* L10 NiFe (No. 123): MEAM (force field) volume 11.5 Å³ per atom; vs observed: volume 11.49 Å³/atom (diffraction)
* BiCs₃SbBr₉ (No. 156), [112̄0]–[11̄00] shear strain: +2.25%: PBEsol computed band gap 2.08 eV
* Mn₂OS (No. 11): LDA+U magnetic moment 0.00 μB per atom
* K2AuAs (Cmcm), -1% biaxial strain in the (001) plane: GLLB-SC computed smallest direct gap 2.322 eV